PBEsol predicts that a (110) slab of zinc-blende SnC (3.6-Å-thick slab passivated with hydrogen) has a VBM depth below vacuum of 4.99 eV.
PBE gives Y3LuO6 (R3) (remark: doubtful: it includes the strain energy of another functional's geometry) an E_f of -3.52 eV/atom.
PBE gives ordered Hf0.5Zr0.5O2 (Pmmn) an E_f of -3.45 eV/atom.
PBEsol gives a (110) slab of ordered Hg0.5Mg0.5S (P4/mmm) (d_slab = 8.0 Å) an E_surf of 0.36 J/m^2.
PET-MAD-S 1.6 (machine-learned potential) gives ordered AlP0.5Sb0.5 (R3m) a V/N of 24.8 Å3/atom.
PET-OMat-S (machine-learned potential) gives a (111) slab of fcc Au (d_slab = 7.2 Å) an E_surf of 0.66 J/m^2. As measured, Au (Fm-3m) has a mean surface energy of 1.4 J/m² (solid-vapor).
r²SCAN gives N substituting for O (next to 1 Ru and 2 Ti) in TiRuO4 (P-421m) (6.25% N) an a of 4.636 Å, a lattice constant c of 5.915 Å, an average bond length at the dopant site (3 nearest neighbors) of 2.061 Å and a relative change in mean atomic volume of 1.147 %.
PBE predicts that ordered InP0.5As0.5 (Pm) has a calculated ε(lowest unoccupied) − ε(highest occupied) of 0.102 eV.
PBEsol gives a (11-20) slab of AgAl (R-3m) (d_slab = 10.4 Å) a density of electronic states g(E) within roughly 0.2 eV on either side of the Fermi level of 0.398 states/eV per atom.
PBE+D3(BJ) predicts that a (10-10) slab of wurtzite ZnSe (P6_3mc) (d_slab = 10.3 Å) has an E_surf of 0.56 J/m^2. Experimentally, ZnSe (F-43m) has a surface energy of 0.6 J/m² ((110) face, fracture energy, fracture experiments).
MACE-MPA-0 (machine-learned potential) predicts that a (001) slab of MoCrSiGe (P2_1) (d_slab = 9.7 Å) has an E_surf of 2.48 J/m^2.
MACE-MPA-0 (machine-learned potential) predicts that the Sn_{Bi} defect in BiRuO3 (R3c) (1 of 6 replaced) has a substitution energy of 0.04 eV.
PBEsol gives a (10-10) slab of 2H-Si (10.0-Å-thick slab passivated with hydrogen) a VBM depth below vacuum of 4.52 eV.
r²SCAN gives PdAuSn8 (C2) a density of electronic states g(E) within roughly 0.4 eV on either side of the Fermi level of 0.384 states/eV per atom.
PBEsol gives the neutral V_{Al} defect in CsCl-type RuAl (periodic cell with 32 atoms) a density of electronic states g(E) within roughly 0.4 eV on either side of the Fermi level of 0.846 states/eV per atom.
LDA (VWN) gives a two-dimensional (2D) nanosheet of 1T-SnSe2 (number of layers: 2) a calculated band gap Eg of 0.51 eV. Experiment gives bulk SnSe2 (1T layered hexagonal (trigonal), P-3m1) a band gap of 1.0 eV (optical absorption).